GGA-PBEsol gives the point defect Mo_Co^0 (next to 10 Co and 2 Mo) in MoCo8 (#139) (cobalt-rich, 27 atoms/cell) a defect formation energy of 0.2 eV. HSE predicts that the point defect Ga_Fe in Cs4FeO3 (#2) (1 out of 4) has a lattice constant a of 7.073 Å, a lattice constant b of 7.194 Å, a lattice constant c of 10.17 Å, a mean distance from the doped site to its 3 nearest neighbours of 1.850 Å and a change in volume per atom of 1.268 %. r2SCAN+D3(BJ) gives TaMoTe4 (#31) an energy of formation of -0.4 eV/atom. SevenNet-0 (machine-learned potential) gives Co3Ni2Si10 (#139) a shear modulus (Hill average) of 17.98 GPa, a Young's modulus (Hill average) of 51.87 GPa, an elastic constant C11 of 183.5 GPa, an elastic constant C12 of 120.5 GPa, an elastic constant C13 of 144.6 GPa and an elastic constant C33 of 166.8 GPa. r²SCAN gives the point defect Ga_Mo^0 in MoGaO4 (#109) (supercell size: 36 atoms, reference: pure elements) a defect formation energy of 1.2 eV. r2SCAN+D3(BJ) predicts that TeSePtS6 (Cm) has a hole mass (harmonic mean over directions) of 0.747 m_e. r²SCAN gives Ca2Pd3AgAs4 (#115) a lattice constant a of 4.322 Å and a lattice constant c of 10.48 Å. vdW-DF3-opt2 gives a (010) slab of Sc2Ni2Si (#15) (film 7.5 angstroms in thickness) (remark: doubtful: it includes the strain energy of another functional's geometry) a surface energy of 1.9 J/m2. HISS gives In4GaAs5 (#119) a calculated band gap of 0.8 eV. Experiment gives In0.8Ga0.2As (alloy, zinc blende, F-43m) a band gap of 0.56 eV (film, 77 K, photoluminescence). LDA predicts that a (11-20) slab of CaNiSi2 (#194) (film 9.6 angstroms in thickness) has a work function of 4.2 eV. GGA-PBEsol gives BaLaPSe (#160) an elastic constant C44 of 40.76 GPa, a Poisson's ratio (Hill average) of 0.259, a longitudinal speed of sound in a polycrystal of 4.328 km/s, a transverse speed of sound in a polycrystal of 2.469 km/s and an elastic Debye temperature of 260.9 K. PET-OMat-S (machine-learned potential) gives the point defect Ge_Ga (next to 5 Ga, 1 Sn and 6 Ti) in Ti4Ga5Sn (#83) (1 out of 15) a substitution energy of 0.1 eV. r²SCAN gives the point defect In_Cd (site 1 of 6) in Cd6ZnS2Se5 (#160) (1 out of 24) a lattice constant a of 4.238 Å, a lattice constant c of 73.17 Å, a mean distance from the doped site to its 4 nearest neighbours of 2.650 Å and a change in volume per atom of 0.619 %. GGA-PBEsol predicts that a (11-20) slab of MgCdSeTe (#160) (film 8.8 angstroms in thickness) has an ionization energy of 5.7 eV. HSE predicts that a (010) slab of Ti2Pd3 (#63) (film 4.7 angstroms in thickness) has a work function of 4.4 eV. r²SCAN gives Co substituting for Ir (site 2 of 2) in RuIr3 (I4/mmm) (1 in 24) a density of states within about 0.4 eV of the Fermi level of 0.860 states/eV per atom, a spin polarisation near the Fermi level of -1.90 %, a net spin moment of the cell of 2.332 μB and a largest spin moment on one atom of 1.923 μB. rev-vdW-DF2 predicts that InGaTeS (Pm) has a bulk modulus of 26 GPa. r2SCAN+SOC predicts that the point defect v_Hf^0 in Hf6N2O (#162) (supercell size: 27 atoms, reference: pure elements) (remark: doubtful: it includes the strain energy of another functional's geometry) has a defect formation energy of 3.5 eV. HSE predicts that the (100) surface of SrCa2Pd2 (P4/mbm) (15.8 Å film) has a calculated band gap of 0.0 eV. LDA predicts that a (0001) slab of Ir3Al4 (#166) (film 6.7 angstroms in thickness) has a calculated band gap of 0.0 eV. HSE gives Sb substituting for Si in SnSiGe2 (Amm2) (1 in 8) (remark: doubtful: it includes the strain energy of another functional's geometry) a substitution energy of 0.7 eV. mBEEF gives HfNb2N (#129) a density of states within about 0.2 eV of the Fermi level of 0.780 states/eV per atom. GGA-PBEsol gives the point defect v_Sb^0 (5-fold site) in Sr2CaPd4Sb3 (#115) (supercell of 30 atoms) a density of states within about 0.4 eV of the Fermi level of 0.466 states/eV per atom. r2SCAN+rVV10 predicts that the point defect Mg_Li in LiScTi2O6 (#26) (1 out of 4) has a net spin moment of the cell of 1 μB and a largest spin moment on one atom of 0.137 μB.